DFT results

r2SCAN gives AlSb [F-43m] a bulk modulus K of 56 GPa. In the lab, AlSb (F-43m) shows a bulk modulus of 59 GPa (zincblende).

DD-r2SCANH with spin-orbit coupling gives rosiaite-type calcium metaantimonate a lowest direct band-to-band transition energy minus band gap in DD-r2SCANH of 0.31 eV.

HSEsol gives SrPb7Al16Te32 [I422] a cell volume per atom of 31.1 Å^3/atom.

r2SCAN gives HgAgF4 [No. 140] a cell volume per atom of 14.0 Å^3/atom.

HSE06 gives As2TeSe2 [P21/c] a computed band gap of 1.89 eV. When As2TeSe2 (amorphous) is measured, the optical gap is 1.01 eV (optical absorption edge).

a hybrid's calculation of manganese's light (HSE06 ΔSCF on r2SCAN+U's structure, scaled to measurement) predicts that Y2CaO4 [No. 227] has a photon energy of Mn(II) emission of 2.541 eV.

r2SCAN+rVV10 gives Cu2MgGeTe4 [I-42m] a ΔHf of -0.31 eV per atom.

r2SCAN gives Al2Mo3Nb3 [No. 155] a bulk modulus K of 199 GPa.

PBEsol predicts that ZnPt2Sr3 [No. 62] has a magnetic moment of 0.00 Bohr magnetons per atom.

RPBE against the same mixture relaxed again predicts that Y8CN3 [No. 166] (compare: mixture) has a RPBE energy relative to the mixture of competing phases of 30 meV/atom.

HSE06 gives Mg2CdTeSe2 [Cmc21] a ΔHf of -1.10 eV per atom.

r2SCAN predicts that Cd3BeSe4 [I-42m] has a cell volume per atom of 25.4 Å^3/atom.

r2SCAN predicts that Sc3SbTe2 [No. 71] has a crystal density of 5.55 g/cm3, a decomposition energy (negative if stable) of 43 meV/atom, an energy of cohesion of 4.45 eV per atom and a D(EF) of 0.64 per eV per atom.

the study of adsorption in HSE06+D4 (starting from r2SCAN's structures) predicts that NbBO4(101) surface [No. 141] has an OH adsorption energy (HSE06+D4) of 2.22 eV.

PBEsol gives anti-Th3P4-type La4Sb3 a crystal density of 6.99 g/cm3, a decomposition energy (negative if stable) of -27 meV/atom and a D(EF) of 1.12 per eV per atom.

r2SCAN+rVV10 gives Bi2In2Se5 [P3m1] a shear modulus of elasticity of 17 GPa and an elastic modulus of 43 GPa.